DFT results

We ran GGA-PBEsol on orthorhombic WSnO4 ((100)-plane biaxial strain: +2.25%) (remark: without LO-TO splitting) and found that its highest optical phonon frequency at Γ is 949 cm⁻¹. As measured, unstrained WSnO4 (Pnna) has a highest zone-centre phonon of 778 cm⁻¹ (powder, micro-Raman spectroscopy).
We ran PET-OMAD-S (machine-learned potential) on PbZnSSe [P3m1] (remark: without LO-TO splitting) and found that its highest optical phonon frequency at Γ is 314 cm⁻¹.
When CrSnO2 [P6_3/mmc] is calculated with GGA-PBEsol (remark: without LO-TO splitting), the highest optical phonon frequency at Γ is 551 cm⁻¹.
We ran SevenNet-l3i5 (machine-learned potential) on Ta4WCr [P4/mmm] (remark: without LO-TO splitting) and found that its highest optical phonon frequency at Γ is 241 cm⁻¹.
When ordered Mg0.6Zn0.4O [R-3m] is calculated with GGA-PBEsol (remark: without LO-TO splitting), the highest optical phonon frequency at Γ is 647 cm⁻¹.
When Y3AgO6 [P2/m] is calculated with r²SCAN (remark: without LO-TO splitting), the highest optical phonon frequency at Γ is 667 cm⁻¹.
When antimony trifluoride [Ama2] (P = 2 GPa) is calculated with PET-OMAD-S+D3(BJ) (machine-learned potential) (remark: doubtful: it relaxed to a cell whose proportions differ from the given one's by over 8%; without LO-TO splitting), the highest optical phonon frequency at Γ is 530 cm⁻¹.
When SrAs2Sc2O7 [R32] is calculated with r²SCAN (remark: without LO-TO splitting), the highest optical phonon frequency at Γ is 846 cm⁻¹.